First-principles data

At the r2SCAN+D4 level, orthorhombic MgCs$_{2}$Ge$_{3}$Se$_{8}$ (space group P2$_{1}$2$_{1}$2$_{1}$) shows an a-axis length of 7.707 Å, a b-axis lattice constant of 12.834 Å and a lattice constant c of 17.840 Å. In the lab, MgCs2Ge3Se8 (P212121) shows a = 7.663, b = 12.724, c = 17.772 Å (293 K, diffraction, on the paper's own axes).

According to DFT (PBE), cubic silicon hexaboride has an a-axis length of 4.133 Å. In the lab, it shows a = 4.13 Å (diffraction).

According to MS2, cubic Hf3N4 (space group I-43d) has a volume per atom of 10.5 A^3/atom. In the lab, it shows a volume of 10.75 Å³/atom (diffraction).

At the RPBE level, orthorhombic calcium iridate (CaIrO$_{3}$) (space group Cmcm) shows an a-axis length of 3.229 Å, a b-axis lattice constant of 9.994 Å and a lattice constant c of 7.408 Å. When it is measured, a = 3.136, b = 9.882, c = 7.299 Å (205 K, diffraction, on the paper's own axes).